First-principles data

Y8GeP3S4 in R-3m | PBEsol (remark: doubtful) | DOS near EF (about ±0.4 eV) 0.263 states/eV per atom
Y3AsS2 in Immm, neutral S_i, 30-atom supercell | HISS | DOS near EF (about ±0.4 eV) 0.268 states/eV per atom
V4GaC3 in P63/mmc, B_C (site 1 of 2), x_B = 16.7% | PBEsol | DOS near EF (about ±0.4 eV) 0.400 states/eV per atom
Ti4GaGe7 in C2, neutral V_Ge (site 2 of 5), 48-atom supercell | HSE06 | DOS near EF (about ±0.4 eV) 0.304 states/eV per atom
half-Heusler MnPtSn in F-43m | optB88-vdW | DOS near EF (about ±0.4 eV) 0.627 states/eV per atom | spin polarization near EF -18.52 % | largest atomic spin magnetic moment 3.685 Bohr magnetons; vs experimental value: ordered moment = 3.52 μB (cubic half-Heusler, for Mn, 2 K, powder neutron diffraction)
BaAu2AgGa in I-4m2, neutral Ga vacancy, 25-atom cell | PBEsol | DOS near EF (about ±0.4 eV) 0.420 states/eV per atom
La9AlSn2 in P4/mmm, As_Sn, 1/4 substitution | vdW-DF3-opt1 | DOS near EF (about ±0.4 eV) 1.228 states/eV per atom
HfPdSn in P63mc, neutral Sn_Hf, 36-atom supercell | r²SCAN+SOC | DOS near EF (about ±0.4 eV) 0.262 states/eV per atom
La5Pd2Ga in Fmmm, neutral V_La (14-fold site), 32-atom supercell | r²SCAN+SOC | DOS near EF (about ±0.4 eV) 1.023 states/eV per atom
Mg7AlPt4 in C2/m, close dopant pair | PBEsol | DOS near EF (about ±0.4 eV) 0.329 states/eV per atom
Ba2GaBi5 in I4mm | LDA | DOS near EF (about ±0.4 eV) 0.512 states/eV per atom
Co5Cu2Al7 in P4/mmm, Zn_Al (site 1 of 4), x_Zn = 14.3% | r2SCAN | DOS near EF (about ±0.4 eV) 0.369 states/eV per atom